Computed values

Compound & Space group & System & Method & Remark & Result & measured \\
\hline
Ti$_{3}$Fe$_{4}$Ga & No. 123 & (110) slab, film thickness 6.2 Å & SOGGA & doubtful & magnetization M 0.39 μ_B/atom & - \\
Co$_{3}$Pt$_{2}$Al & - & (110) surface slab, ~8 Å thick ({110} of the parent tetragonal lattice), outermost Al replaced by Cu & SOGGA & - & vacuum work function 5.02 eV & - \\
Ti$_{3}$Zn$_{2}$O & No. 213 & - & PBEsol+DMFT & - & largest paramagnetic-state d-shell local moment at long times 0.298 μ_B; max. instantaneous d moment 1.668 μ_B; quasiparticle mass enhancement 1.357 & - \\
BaNiSe$_{2}$O$_{8}$ & No. 148 & Br substituting for O (3-fold site), 1 of 32 replaced & GAM & - & M$_{tot}$ per cell 8.999 μ_B; largest on-site spin moment 1.592 μ_B & - \\
NbW$_{3}$S$_{3}$Se$_{5}$ & No. 6 & neutral Nb self-interstitial, 24-atom supercell & r2SCAN+SOC & doubtful: the cells may differ in a second way, such as a distortion that only some of them made, so their differences needn't come from the stated change & electronic DOS in a window of about ±0.4 eV centered on the Fermi energy 0.286 states/eV per atom & - \\
WP4 & C2/c & (001) surface, 10.9 Å film & r2SCAN+SOC & - & surface energy σ 1.03 J/m^2 & - \\
TiNbAl$_{2}$ & No. 123 & Hf substituting for Nb, 1 of 8 replaced & HISS+SOC & - & electronic DOS in a window of about ±0.4 eV centered on the Fermi energy 0.406 states/eV per atom & - \\
TaVPt$_{14}$ & No. 123 & neutral Pt vacancy (site 1 of 5), 32-atom supercell & DFT (r2SCAN) & - & mean outward relaxation of the nearest neighbours around the defect -0.037 Å; maximum displacement of a host atom from its unrelaxed position 0.062 Å & - \\
Pt$_{2}$AuSn$_{4}$ & - & (0001) surface slab, ≈9-Å-thick layer with the outermost Sn substituted by Ge, indices in the ordered crystal's lattice basis & WC & doubtful & electronic DOS in a window of about ±0.2 eV centered on the Fermi energy 0.585 states/eV per atom & - \\
SnPtS2Se2 & Cm & - & HISS & - & calculated band-gap energy 1.61 eV & - \\
Ni$_{3}$Ag$_{6}$InSb & No. 8 & - & AM05 & doubtful: it includes the strain energy of another functional's geometry & excess enthalpy over a mechanical mixture of C2/m Ni$_{3}$Ag$_{6}$In$_{2}$ and C2/m Ni$_{3}$Ag$_{6}$Sb$_{2}$ -1.256 meV per atom & - \\
Ca$_{2}$Pd$_{6}$Si & No. 166 & (0001) slab, film thickness 20.2 Å & HISS & - & vacuum work function 4.39 eV & - \\
Mg$_{2}$PbS$_{3}$ & No. 164 & (11$\bar{2}$0) slab, film thickness 9.5 Å & WC & doubtful: it includes the strain energy of another functional's geometry & surface energy σ 0.88 J/m^2 & - \\
platinum monoboride & No. 139 & - & DFT (r2SCAN) & - & cell parameter a 3.817 Å; length of lattice vector c 7.508 Å; crystallographic density D$_{x}$ 12.50 g/cm3; mean distance to the closest neighbouring atom 1.936 Å; shortest interatomic distance 1.707 Å & PtB (hexagonal, P63/mmc): density = 17.25 g/cm³ (theoretical density) \\
YGaF$_{6}$ & No. 225 & neutral Y vacancy, 32-atom supercell & DFT (r2SCAN) & - & mean outward relaxation of the nearest neighbours around the defect 0.013 Å; maximum displacement of a host atom from its unrelaxed position 0.013 Å & - \\
Li$_{5}$CuO$_{4}$ & No. 2 & (100) slab, film thickness 9.9 Å & HISS & - & calculated minimum direct band gap 3.545 eV & - \\
Mg$_{6}$Ga$_{2}$N & No. 225 & - & DFT (r2SCAN) & - & electronic DOS in a window of about ±0.2 eV centered on the Fermi energy 0.409 states/eV per atom & - \\
Ag$_{2}$ZrCl$_{6}$ & No. 148 & (0001) slab, film thickness 11.7 Å & hybrid DFT (HSE06) & - & E$_{vac}$ − E$_{CBM}$ 4.05 eV & - \\
MgScGa & No. 194 & (10$\bar{1}$0) slab, film thickness 4.1 Å & r2SCAN+SOC & - & surface energy σ 1.57 J/m^2 & - \\
V2RhGa & I4/mmm & In substituting for Ga, 1 in 8 & HSE12s & - & electronic DOS in a window of about ±0.4 eV centered on the Fermi energy 0.427 states/eV per atom & - \\
RbCuO$_{2}$ & No. 15 & - & DFT (r2SCAN) & - & mean atomic volume 19.7 Å^3/atom & RbCuO2 (Cmcm): volume = 19.50 Å³/atom (diffraction) \\
Hf2Pt2InSb & I-42d & - & DFT (PBEsol) & - & C$_{13}$ 112.7 GPa; C$_{33}$ 221.7 GPa; C$_{44}$ 74.76 GPa; Hill-averaged Poisson ratio 0.307; polycrystalline longitudinal elastic wave velocity v$_{l}$ 4.280 km/s; aggregate shear-wave velocity V$_{S}$ 2.258 km/s & - \\
La$_{2}$Mn$_{3}$RhP$_{4}$ & No. 115 & Cu substituting for Mn (site 3 of 3), 1 of 9 replaced & DFT (PBEsol) & - & electronic DOS in a window of about ±0.4 eV centered on the Fermi energy 0.756 states/eV per atom; spin polarization ratio near the Fermi energy -11.69 %; M$_{tot}$ per cell 4.382 μ_B; largest on-site spin moment 0.864 μ_B & - \\
A15 V$_{3}$Ni & - & Sb substituting for Ni, 1 of 8 replaced & hybrid DFT (HSE06) & - & substitution energy E$_{sub}$ 0.01 eV & - \\